{"compound": "CaCu5-type YCu5", "space_group": "P6/mmm", "system": "-0.5% biaxial strain in the (0001) plane", "method": "DFT (r2SCAN)", "unit cell dimension a [Å]": 4.983, "length of lattice vector c [Å]": 4.046, "D_calc [g/cm³]": 7.760, "average nearest-neighbour interatomic distance [Å]": 2.548, "smallest first-neighbour distance of yttrium [Å]": 2.877, "longest Y bond length in the first coordination shell [Å]": 3.209, "experimental value": "unstrained YCu5 (P6/mmm): a = 5.005, c = 4.097 Å (diffraction)"}
{"compound": "Cu2HgGeS4", "space_group": "I-42m", "system": "at the lattice parameters of Cu2FeGeS4", "method": "DFT (PBE)", "calculated Eg [eV]": 0.46, "experimental value": "unstrained Cu2HgGeS4 (high-temperature orthorhombic, Pmn21): band gap 1.6 eV"}
{"compound": "Hf5C2Ge2Sn", "space_group": "R3m", "method": "PET-MAD-S 1.6 (machine-learned potential)", "ΔEf [eV per atom]": -0.08}
{"compound": "monoclinic KO3Cl", "system": "shear strain of +0.75% between the [100] and [010] directions", "method": "DFT (PBEsol)", "calculated direct band gap [eV]": 5.436, "experimental value": "unstrained KO3Cl (P21/m): band gap 8.0 eV (reflection and photoemission yield spectra)"}
{"compound": "Sc4AlBN6", "space_group": "P3m1", "system": "on the lattice of Ga4AlBN6", "method": "PW91", "calculated direct band gap [eV]": 2.463}
{"compound": "gold", "system": "pressurized to 8 GPa", "method": "PW91", "calculated Eg [eV]": 0.00, "experimental value": "Au (Fm-3m) at ambient pressure: band gap 0 eV (a metal, no gap)"}
{"compound": "Pt2GeSi", "space_group": "Pmn2_1", "method": "DFT (LDA)", "ΔEf [eV per atom]": -0.57}
{"compound": "MgZnO2", "space_group": "Cm", "system": "uniaxial [010] strain of +3%", "method": "rigid-ion Morse (force field)", "strain energy [meV atom⁻¹]": 2.544, "uniaxial stress (tension positive) [GPa]": 2.151}
{"compound": "HfZrS4", "system": "sheet", "method": "revPBE", "calculated direct band gap [eV]": 1.156}
{"compound": "Ag2Co2Ge2O7", "space_group": "Ama2", "method": "PBE+U", "calculated band gap on the k-point mesh, which may exceed the true gap (0 if below 0.1 eV) [eV]": 0.88}
{"compound": "CaMnSSe", "space_group": "R3m", "method": "PET-OMat-S (machine-learned potential)", "remark": "not the ground state", "elastic tensor component C44 [GPa]": 30.68, "νH": 0.296, "longitudinal wave speed cL in a polycrystal [km/s]": 5.019, "vt (polycrystal) [km/s]": 2.701, "ΘD (elastic) [K]": 321.9}
{"compound": "Cu2ZrP2", "space_group": "P-3m1", "system": "(0001) plane strained biaxially by -0.8%", "method": "DFT (PBEsol)", "average DOS within approximately ±0.2 eV of the Fermi level [states/eV per atom]": 0.148, "strain energy [meV atom⁻¹]": 1.853, "⟨σ∥⟩ (tension positive) [GPa]": -2.269}
{"compound": "Al4P2AsSb", "space_group": "Pmm2", "system": "pressurized to 2 GPa", "method": "DFT (PBEsol)", "longest Sb bond length in the first coordination shell [Å]": 2.592, "ΔV/V0 [%]": -2.555}
{"compound": "PbAg2O2", "space_group": "I4_1/amd", "method": "DFT (r2SCAN)", "remark": "doubtful", "directional harmonic mean hole mass ⟨1/mh*⟩⁻¹ [m_0]": 1.310}
{"compound": "Sb2Se2Te", "space_group": "R-3m", "system": "(0001) plane strained biaxially by +2%", "method": "PET-OMAD-S+D3(BJ) (machine-learned potential)", "lowest optical phonon frequency at Γ (imaginary shown as negative) [cm-1]": 61.28}
{"compound": "CaMg2Bi2", "space_group": "P-3m1", "method": "DFT (PBEsol)", "unit cell dimension a [Å]": 4.732, "length of lattice vector c [Å]": 7.593, "D_calc [g/cm³]": 5.713, "average nearest-neighbour interatomic distance [Å]": 2.986, "experimental value": "a = 4.733, c = 7.678 Å (CaAl2Si2 type, trigonal, 300 K, neutron powder diffraction), density 5.8 g/cm³ (Al2CaSi2 type, direct density measurement)"}
{"compound": "MgLaLuGe2", "space_group": "Cmmm", "method": "SevenNet-l3i5 (machine-learned potential)", "V/N [Å3/atom]": 23.7}
{"compound": "monoclinic zirconia", "system": "(001) in-plane biaxial strain of +2.25%, no out-of-plane cell relaxation", "method": "rigid-ion Morse (force field)", "strain energy [meV atom⁻¹]": 23.32, "⟨σ∥⟩ (tension positive) [GPa]": 13.36}
{"compound": "YSc4N5", "space_group": "I4/m", "system": "(110) plane strained biaxially by +2%", "method": "DFT (PBE)", "calculated Eg [eV]": 0.00}
{"compound": "AuInO2", "space_group": "P6_3/mmc", "system": "uniaxial [11-20] strain of -2.4%", "method": "DFT (PBEsol)", "V/N [Å3/atom]": 14.5}
{"compound": "Al3BAs4", "space_group": "P-43m", "method": "DFT (LDA)", "remark": "doubtful", "total (electronic + ionic) dielectric constant": 12.5}
{"compound": "Ca2TiReO6", "space_group": "Fm-3m", "method": "DFT (PBE)", "average DOS within approximately ±0.2 eV of the Fermi level [states/eV per atom]": 0.390}
{"compound": "CsGaRe2O6", "space_group": "P4/mmm", "method": "DFT (PBEsol)", "remark": "doubtful: the run may have ended in a false, metastable or unconverged electronic or spin state", "DOS spin polarization near EF [%]": -8.63, "highest spin moment of any atom [Bohr magnetons]": 0.030}
{"compound": "Ir2GeSi", "space_group": "Pmn2_1", "system": "uniaxial [100] strain of -1%", "method": "DFT (PBEsol)", "V/N [Å3/atom]": 14.7}
{"compound": "Ni3Zn3Ge2", "space_group": "Pm", "system": "(001) in-plane biaxial strain of +1.5%, no out-of-plane cell relaxation", "method": "PET-OMat-S (machine-learned potential)", "strain energy [meV atom⁻¹]": 4.736, "⟨σ∥⟩ (tension positive) [GPa]": 3.730}
{"compound": "LaF3", "space_group": "P63/m", "method": "DFT (PBE)", "D_calc [g/cm³]": 4.839, "average nearest-neighbour interatomic distance [Å]": 2.429, "unit cell dimension a [Å]": 6.308, "length of lattice vector c [Å]": 3.902, "⟨d⟩ from the F site to its 11 NNs [Å]": 2.788, "experimental value": "LaF3 (P-3c1): density 5.99 g/cm³"}
{"compound": "IrCo5", "space_group": "C2/m", "system": "+1% uniaxial strain along [100]", "method": "DFT (PBEsol)", "average DOS within approximately ±0.2 eV of the Fermi level [states/eV per atom]": 1.365, "DOS spin polarization near EF [%]": -38.54, "highest spin moment of any atom [Bohr magnetons]": 1.759, "strain energy [meV atom⁻¹]": 1.160, "uniaxial stress (tension positive) [GPa]": 3.619}
{"compound": "Ba2SrTi3O9", "space_group": "P4/mmm", "system": "-0.5% uniaxial strain along [001]", "method": "rigid-ion Morse (force field)", "strain energy [meV atom⁻¹]": 0.147, "uniaxial stress (tension positive) [GPa]": -0.737}
{"compound": "B20 CoSi", "space_group": "P213", "method": "DFT (PBEsol)", "VRH shear modulus G [GPa]": 126.6, "Young's modulus (Voigt–Reuss–Hill average) [GPa]": 323.4, "elastic tensor component C11 [GPa]": 405.6, "elastic tensor component C12 [GPa]": 160.4, "elastic tensor component C44 [GPa]": 129.3, "νH": 0.277, "experimental value": "C11 345.3 GPa (single crystal, 300 K), C12 133.2 GPa (single crystal, 6.5 K, sound velocities), C44 118.5 GPa (single crystal, 6.5 K, sound velocities)"}
{"compound": "Nb4AlC3 MAX phase", "system": "pressurized to 4 GPa", "method": "DFT (PBE)", "V/N [Å3/atom]": 12.9}
{"compound": "GaAlN2", "space_group": "P3m1", "method": "PET-MAD-S 1.6 (machine-learned potential)", "remark": "without LO-TO splitting", "maximum zone-center phonon frequency (no LO-TO splitting) [cm-1]": 712}
{"compound": "LaBiAl2O6", "space_group": "R32", "system": "(0001) plane strained biaxially by +1.5%", "method": "DFT (PBE)", "unit cell dimension a [Å]": 5.494, "length of lattice vector c [Å]": 13.05, "D_calc [g/cm³]": 7.271, "average nearest-neighbour interatomic distance [Å]": 2.045, "smallest first-neighbour distance of oxygen [Å]": 1.939, "longest O bond length in the first coordination shell [Å]": 1.953}